With evGW@r2SCAN, we obtain for MgSiPBi in I212121 a calculated Eg (direct) of 0.960 eV.

With LC-ωPBE, we obtain for zinc-blende MgTe (+2.4% axial strain in the [110] direction) a calculated electronic band gap of 7.73 eV. Experimentally, unstrained MgTe (F-43m) has a band gap of 3.5 eV (quoted in the Experimental column of Table 1).

With PET-MAD-S 1.6 (machine-learned potential), we obtain for CaSrF2 in R-3m an elastic modulus C44 of 28.88 GPa, a Poisson's ratio νH in the Hill approximation of 0.247, a vL (polycrystal) of 5.168 km/s, a polycrystalline transverse sound velocity of 2.997 km/s and a Debye temperature ΘD from the average sound velocity of 354.4 K.

Calculations on Ag2AlBSe4 in I-4 with HSE06 yield a calculated electronic band gap of 2.36 eV.

Calculations on PtAl in P4/nmm with LDA yield a mean density of states in a window of roughly ±0.4 eV centred on EF of 0.278 states/eV per atom.

Calculations on Ti3TaNb2W3Al3 in Imm2 ((001) in-plane biaxial strain of +2%) with HISS+SOC yield a strain energy of 10.09 meV per atom and a mean in-plane normal stress in the tension-positive convention of 4.913 GPa.

Calculations on HfZrSnS6 in R3 (at 0.5 GPa) with rVV10 (remark: without LO-TO splitting) yield a highest phonon wavenumber at q = 0 (without LO–TO splitting) of 319 cm-1.

Calculations on 4H-ZnS (2.5 GPa) with HSE06 yield a calculated electronic band gap of 3.48 eV. Experimentally, ZnS (4H, P63mc) at ambient pressure has a band gap of 3.85 eV.

Calculations on HfTe2 in P63mc (1.5 GPa) with LDA (VWN) yield a mean density of states in a window of roughly ±0.2 eV centred on EF of 0.312 states/eV per atom.

With SevenNet-l3i5 (machine-learned potential), we obtain for LiSi2As3 in Imm2 (remark: without LO-TO splitting) a highest phonon wavenumber at q = 0 (without LO–TO splitting) of 392 cm-1.

Calculations on Hf4SnPbAs6 in I-42m with HSE06 yield a cell volume per atom of 20.3 Å³/atom.

With SevenNet-l3i5 (machine-learned potential), we obtain for RbCdInF6 in P312 a Hill-averaged shear modulus GH of 10.51 GPa, a modulus of elasticity (Hill average) of 27.86 GPa, an elastic modulus C11 of 56.29 GPa, an elastic modulus C12 of 33.59 GPa, an elastic modulus C13 of 15.71 GPa and an elastic modulus C33 of 25.78 GPa.